First-principles data

[r²SCAN+rVV10] GeSb2Se2Te2 (R3m): formation energy = -0.15 eV per atom
[DFT-PBE] bcc V: N(E) within ~0.4 eV of EF = 1.601 states/eV per atom
[DFT-PBE] zinc-blende AlSb, (110) face, 13.2 Å slab: E_vac − E_VBM = 4.84 eV; vs experimental value: ionisation energy = 5.22 eV ((110) face)
[DFT-PBE] MgGeN2 (No. 156), biaxially strained by -0.5% in the ordered crystal's own (0001) plane: a-axis length = 3.228 angstrom, lattice constant c = 5.422 angstrom
[DFT-PBE] Pb5Se3Te2 (No. 12), (100) face, 19.4 Å slab: E_vac − E_VBM = 4.67 eV
[DFT (LDA)] PtTe (R-3m), sheet, 2 layers: electron work function = 4.83 eV
[DFT-PBE] cotunnite (PbCl2), (010) face, 4.5 Å slab (remark: doubtful: it includes the strain energy of another functional's geometry): E_surf = 0.00 J m⁻²
[GLLB-SC] MgZnSe2 (No. 160): electron band mass = 0.16 m_e
[DFT-PBEsol] delta-WN (P-6m2), (11-20) surface, 8.5 Å film: N(E) within ~0.2 eV of EF = 0.529 states/eV per atom
[HSE06@PBE] Ga3P2As (Cmc21), (110) surface, 7.6 Å film: calculated bandgap energy = 2.33 eV
[mBJ] Mg2Zn3O5 (Imm2), N substituting for O (next to 3 Mg and 1 Zn), 20% N: net μ_spin per cell = 1 Bohr magnetons, max. atomic spin moment ms = 0.709 Bohr magnetons
[DFT-PBEsol] MoPt, (100) film, about 9 Å thick ({0001} on the underlying hexagonal axes), with Ni for the outermost Mo: calculated bandgap energy = 0.00 eV